With MS2, we obtain for strontium dihydroxide (space group Pnma) a V/N of 11.7 Å³/atom.
With SCAN, we obtain for orthorhombic tungsten(IV) telluride an E_f of -0.07 eV per atom. As measured, it has a formation enthalpy of -38 kJ/mol (single crystal, 298.15 K, fluorine combustion calorimetry).
With optB88-vdW, we obtain for AgTi2 (space group I4/mmm) a unit cell dimension a of 2.924 Å and a c lattice constant of 12.016 Å. When it is measured, a = 2.95 Å (MoSi2 type (C11b)).
Calculations on L21 FeCo2Ge with r²SCAN yield a V/N of 11.6 Å³/atom.
With r2SCAN0, we obtain for SnGa4Ba4Se12 (space group P-42_1c) an E_f of -1.49 eV per atom.
Calculations on beta-yttrium(III) fluoride with RPBE yield an E_f of -3.98 eV per atom. In the lab, it shows a formation enthalpy of -410.7 kcal/mol (orthorhombic, 298 K).
Calculations on Tl4Nb2S11 (space group P-1) (on the r2SCAN+rVV10 structure) with CAM-B3LYP yield a calculated band-gap energy of 4.51 eV.
Calculations on Nowotny–Juza lithium zinc nitride with HSE06 yield a calculated band-gap energy of 1.88 eV. Experiment gives it a band gap of 1.98 eV (photoacoustic spectroscopy).
With SCAN, we obtain for iodargyrite (silver monoiodide) a V/N of 35.0 Å³/atom. As measured, it has a volume of 34.03 Å³/atom (diffraction).
With r2SCAN+D3, we obtain for Sn3Y5 (space group P6_3/mcm) a V/N of 28.2 Å³/atom. When it is measured, the volume is 28.03 Å³/atom (diffraction).
With revPBE+D3, we obtain for Cu2CoSnS4 (space group I-42m) (remark: D3 may have made this false) a spin moment at the Co site of 1.88 μB.
With BLYP, we obtain for InGdBa2Te5 (space group Cmc2_1) (remark: in its own antiferromagnetic order) a net magnetization of 0.00 Bohr magnetons per atom.
With PBE, we obtain for diopside (calcium magnesium disilicate) a single-crystal elastic constant C33 of 250 GPa, a single-crystal elastic constant C44 of 72.9 GPa and a single-crystal elastic constant C66 of 62.2 GPa.
With r2SCAN+D4, we obtain for VNaSi2O6 (space group C2/c) a unit cell dimension a of 9.628 Å, a cell parameter along the b axis of 8.679 Å, a c lattice constant of 5.280 Å and a lattice angle β of 106.53 deg. Experiment gives it a = 9.634, b = 8.741, c = 5.296 Å (on the paper's own axes).
With PBE, we obtain for calcite-type gallium orthoborate an E_f of -2.09 eV per atom.
With HSE06 with spin-orbit coupling, we obtain for InVO4 (space group Cmcm) (on the r2SCAN structure) a calculated band-gap energy of 4.71 eV.